Simulation summary

We ran LDA on 24R-SiC (R3m) (at 1.5 GPa) and found that its volume strain εV is -0.646 %.
We ran PET-OMat-S (machine-learned potential) on CeYCo4Si4 (C2/m) and found that its atomic volume is 15 A^3/atom.
Experiment gives Pt3Sn (Pm-3m) at ambient pressure a volume of 16.00 Å³/atom (diffraction). When L12 Pt3Sn (at 6 gigapascals) is calculated with LDA, the atomic volume is 15 A^3/atom.
We ran r2SCAN on Pb2Ti2P3Cl3 (P-6m2) (at 0.5 gigapascals) and found that its atomic volume is 21 A^3/atom.
We ran LDA on HfW2VN2 (P4mm) (at 4 GPa) and found that its volume strain εV is -1.201 %.
When orthorhombic TiNiSi is calculated with RPBE, the N(E) within ~0.4 eV of EF is 0.558 states/eV per atom.
We ran PBEsol on NaAlTe2 (I4/mcm) (+1.5% uniaxial strain along [100]) (remark: doubtful) and found that its harmonic average of the effective mass of holes over crystal directions is 0.487 m_e.
We ran PBE on Ga3Al2N2Sb3 (R3m) and found that its formation enthalpy is 0.0 eV per atom.
When In (R-3m) is calculated with PBEsol, the N(E) within ~0.4 eV of EF is 0.428 states/eV per atom.
We ran LDA on TiVSi2 (Pmmm) (applied [100]–[010] shear of +2.4%) and found that its N(E) within ~0.2 eV of EF is 0.680 states/eV per atom, its average Fermi velocity is 3.879 10⁵ m/s, its elastic strain energy is 4.464 meV per atom and its shear stress τ is 4.564 GPa.
When Ta2WC3 (Immm) is calculated with PBEsol, the crystallographic density Dx is 15.05 g cm⁻³, the mean nearest-neighbour distance is 2.196 Å, the a is 3.112 Å, the b-axis lattice constant is 4.412 Å, the c lattice constant is 9.345 Å and the ⟨dNN⟩ (W site, 6-fold coordination) is 2.201 Å.
As measured, Te (P3221) has a C33 of 70 GPa (trigonal, single crystal), a C44 of 31.4 GPa (trigonal, single crystal), a Poisson's ratio of 0.33 (hexagonal), a longitudinal speed of sound of 2610 m/s (hexagonal, 293 K), a transverse speed of sound of 1.41 km/s (polycrystal, 98% dense, ultrasonic pulse-echo) and a Debye temperature of 153 K (low temperature limit). We ran r2SCAN on trigonal Te and found that its elastic stiffness c33 is 60.36 GPa, its elastic stiffness c44 is 24.30 GPa, its Poisson's ratio from the Hill-averaged bulk and shear moduli is 0.216, its aggregate compressional wave velocity VP is 2.321 km/s, its vt (polycrystal) is 1.397 km/s and its Debye temperature derived from elastic moduli is 139.1 K.
When Sr6CN2S (P4/mmm) is calculated with PBEsol, the atomic volume is 25 A^3/atom.
When MgPb2S2Se (Immm) (-2.4% biaxial strain in the (001) plane) is calculated with LDA, the elastic strain energy is 10.79 meV per atom and the ⟨σ∥⟩ (tension positive) is -3.206 GPa.
When FeMn2CSn (P4/mmm) (+3% uniaxial strain along [100], other dimensions held) is calculated with PBE, the net spin moment is 0.8 μB/atom.
We ran PBE on LiBaBi (P-6m2) (remark: doubtful) and found that its harmonic average of the effective mass of holes over crystal directions is 0.091 m_e.